[HSE06] AlIn3P2AsSb [P1], uniaxial [010] strain of +2%, laterally clamped: calculated smallest direct gap = 1.058 eV, energy relative to the unstrained cell = 3.115 meV/atom, uniaxial stress, positive in tension = 1.837 GPa
[HSE06] Cd3S2Te [R3m]: calculated smallest direct gap = 0.841 eV
[HSE06] NaLaAuSb [F-43m], in the unit cell of NaLaAuBi: calculated smallest direct gap = 0.693 eV
[HSE06] Na2TeCl2Br4 [I4/m] (remark: doubtful: it relaxed to a cell whose proportions differ from the given one's by over 8%): calculated smallest direct gap = 3.353 eV, hole mass (harmonic mean over directions) = 2.256 m_e
[HSE06] wurtsalt ZnZrN2: calculated smallest direct gap = 3.856 eV
[HISS] Li2CdPbBr6 [R3]: calculated smallest direct gap = 4.508 eV
[HSE06] CdZnSSe [P3m1], -2.4% equibiaxial strain in (0001), other strain components zero: calculated smallest direct gap = 2.273 eV, energy relative to the unstrained cell = 12.61 meV/atom, mean in-plane stress, positive in tension = -3.632 GPa; vs experiment: Cd0.5Zn0.5S0.5Se0.5 (wurtzite, P63mc): band gap 2.45 eV (film, 300 K, optical transmission)
[HSE06] YSc2GaN4 [Pm], in the unit cell of YIn2GaN4: calculated smallest direct gap = 3.632 eV
[GW (G₀W₀@r2SCAN)] Ca4N2ClI [P-6m2], uniaxial strain ε = -3% along [11-20]: calculated smallest direct gap = 3.810 eV
[r²SCAN] LiGaSbH [P3m1]: calculated smallest direct gap = 1.777 eV
[vdW-DF-cx] B3PAsSb [P3m1]: calculated smallest direct gap = 1.496 eV
[HSE06] B3 MgTe: calculated smallest direct gap = 3.257 eV; vs experiment: band gap 3.5 eV (quoted in the Experimental column of Table 1)
[LDA] Ba2AuAs [R-3m]: calculated smallest direct gap = 0.556 eV
[HSE06] BiSbIn2O6 [Pmn21]: calculated smallest direct gap = 3.203 eV
[SCAN+rVV10] K3SbTe4 [I-43m]: calculated smallest direct gap = 0.467 eV
[DD-r2SCANH+SOC] YGe2TaO8 [I-4m2]: calculated smallest direct gap = 6.531 eV
[DD-r2SCANH] MgZn2O3 [P63mc]: calculated smallest direct gap = 4.375 eV; vs experiment: MgZn2O3 (alloy, P63mc): band gap 3.99 eV (film, optical transmission)
[HSE06] Co2SbAsS2 [P21], uniaxial strain ε = +1% along [001]: calculated smallest direct gap = 1.815 eV, energy relative to the unstrained cell = 1.390 meV/atom, uniaxial stress, positive in tension = 2.873 GPa
[HSE06+D3(BJ)] C2F6O3 [P-1]: calculated smallest direct gap = 7.828 eV
[PBE0-1/3] Mg2CdZnO4 [I-42m], +2.4% equibiaxial strain in (001), other strain components zero: calculated smallest direct gap = 4.312 eV
[SOGGA11-X] Al2Se5 [I4/m], uniaxial [100] strain of +2%, laterally clamped: calculated smallest direct gap = 4.024 eV
[HSE06] Ag2SiSe3 [P21/c]: calculated smallest direct gap = 1.826 eV
[AK13] Sr2Mg3O5 [Immm], +0.8% uniaxial strain along [001]: calculated smallest direct gap = 3.679 eV
[HSE06] K2NaIrF6 [Fm-3m]: calculated smallest direct gap = 4.585 eV